formula; space group; system; measured; functional; remark; result
Sr2IrPt3In4; P-4m2; -; -; PET-OMAD-S (machine-learned potential); -; bulk elastic modulus 90 GPa
Co2ZrSi2; I4/mmm; -3% uniaxial strain along [100], other dimensions held; -; TPSS; -; density of states within about 0.2 eV of the Fermi energy 0.445 states/eV per atom
NbCoSi; R-3m; -; -; SevenNet-l3i5 (machine-learned potential); -; "Voigt–Reuss–Hill shear modulus 44.91 GPa; polycrystalline Young's modulus (Hill) 122.6 GPa; C11 227.2 GPa; C12 148.6 GPa; C13 120.6 GPa; C33 164.9 GPa"
Al2Hf2O7; C2/m; -; -; BLYP; doubtful: it includes the strain energy of another functional's geometry; formation energy from the elements -3.32 eV/atom
Pt5NiPd4; P4/mmm; at the lattice parameters of Pt5NiCu4; -; TASK; -; net magnetic moment μ 0.27 Bohr magnetons per atom
Fe2Co7; P-62m; -; -; optPBE-vdW; -; "density of states within about 0.2 eV of the Fermi energy 1.023 states/eV per atom; spin polarization around the Fermi energy -44.93 %; maximum atom-resolved spin moment 2.409 μB"
BaCa2Sn; Cmcm; -; -; r2SCAN-L; doubtful: it includes the strain energy of another functional's geometry; formation energy from the elements -0.52 eV/atom
In3GaAs4; I4/mmm; (001)-plane biaxial strain: -1.6%; -; r2SCAN meta-GGA; -; strain perpendicular to the (001) plane 0.854 %
Gd3SnO; Pm-3m; -; -; optPBE-vdW; -; "density of states within about 0.2 eV of the Fermi energy 1.532 states/eV per atom; spin polarization around the Fermi energy -48.06 %; maximum atom-resolved spin moment 6.746 μB"
Mn2Co4SiGe; P4/mmm; -; -; r2SCAN meta-GGA; -; cell volume per atom 11.2 Å^3/atom
Cr5Rh; P4/mmm; -; -; r2SCAN meta-GGA; doubtful; formation energy from the elements 0.03 eV/atom
InLaAu2Zn2; C2/m; -; -; GGA-PBEsol; doubtful: it relaxed to a cell whose proportions differ from the given one's by over 8%; "density of states within about 0.2 eV of the Fermi energy 0.514 states/eV per atom; Voigt–Reuss–Hill shear modulus 29.11 GPa; polycrystalline Young's modulus (Hill) 78.76 GPa; C11 149.2 GPa; C12 81.29 GPa; C13 68.33 GPa"
Ni4Rh5Cu; P4/mmm; -; -; MACE-MPA-0 (machine-learned potential); -; formation energy from the elements 0.06 eV/atom
Fe5Pt4; I4/mmm; spins ferromagnetic; -; GGA-PBEsol; -; formation energy from the elements -0.12 eV/atom
BaSi4O9; P-6c2; -; -; WC; doubtful: it includes the strain energy of another functional's geometry; formation energy from the elements -2.87 eV/atom
ScZr2Au3Al3; Amm2; +2% (001) biaxial strain, out-of-plane dimension fixed; -; HSE06 hybrid DFT; -; "density of states within about 0.2 eV of the Fermi energy 0.333 states/eV per atom; strain energy per atom 13.44 meV/atom; average in-plane normal stress (+ tensile, − compressive) 5.534 GPa"
Sn2Ge3SSe4; R3m; (10-10)-plane biaxial strain: -1.2%; -; GGA-PBEsol; -; "strain energy per atom 1.409 meV/atom; average in-plane normal stress (+ tensile, − compressive) -0.681 GPa"
KTlPb2Br6; R3; -; -; GGA-PBEsol; -; formation energy from the elements -1.17 eV/atom
Zr2OsCo; R-3m; -; -; HSE06 hybrid DFT; not the ground state; cell volume per atom 17.3 Å^3/atom
TaNbMo2; Pmmm; (010)-plane biaxial strain: -3%; -; SOGGA; -; cell volume per atom 15.7 Å^3/atom
FeCo4Pd; P3m1; -; -; GGA-PBEsol; -; "density of states within about 0.2 eV of the Fermi energy 0.924 states/eV per atom; spin polarization around the Fermi energy -61.63 %; maximum atom-resolved spin moment 2.578 μB"
Sc3O; P6_322; +1.5% (0001) biaxial strain, out-of-plane dimension fixed; -; rSCAN; -; calculated band gap 0.00 eV
CaZrO3; Cmcm; -; CaZrO3 (Pm-3m): volume = 12.99 Å³/atom (diffraction); MACE-MPA-0+D3(BJ) (machine-learned potential); -; cell volume per atom 13.3 Å^3/atom
In3TiSn2O6; C2/m; C2/m atomic arrangement with 56% mixed pairs; -; BEEF-vdW; doubtful: it includes the strain energy of another functional's geometry; total energy with respect to the C2/m configuration with 67% unlike-atom pairs -16.60 meV/atom
Nb2MoO8; Cmm2; on the lattice of V2MoO8; -; r2SCAN meta-GGA; -; "avg. NN distance r_NN 1.799 angstrom; avg. NN distance at the Nb site (5 neighbors) 1.910 angstrom"
KAgPtF6; P312; -; -; GGA-PBEsol; -; "strong-absorption edge at α = 10 × 10⁴ cm⁻¹ 2.118 eV; spectral reflectance at 589 nm 14.61 %; n(589 nm) 2.132; extinction coefficient at 589 nm 0.420; n(193 nm) 2.317; extinction coefficient at 193 nm 0.075"
MgHg2Zn3Te6; P3m1; (10-10)-plane biaxial strain: -1.2%; -; r2SCAN meta-GGA; -; m_e* 0.08 m_e
HfZr4N5; I4/mmm; -; -; PET-MAD-S 1.6 (machine-learned potential); -; formation energy from the elements -1.97 eV/atom
Nb2AlMo; Fm-3m; -; -; HSE06 hybrid DFT; -; "density of states within about 0.2 eV of the Fermi energy 0.804 states/eV per atom; average Fermi velocity 4.172 10⁵ m/s"
Ga3AlSe3S; P3m1; (0001)-plane biaxial strain: +0.75%; -; HSE06+D3; -; cell volume per atom 24.6 Å^3/atom
Cd3Be2STe4; Cm; -; -; HISS; -; calculated band gap 2.34 eV
Ti6MnCo; I4/mmm; at 1.5 GPa; -; r2SCAN meta-GGA; -; cell volume per atom 14.9 Å^3/atom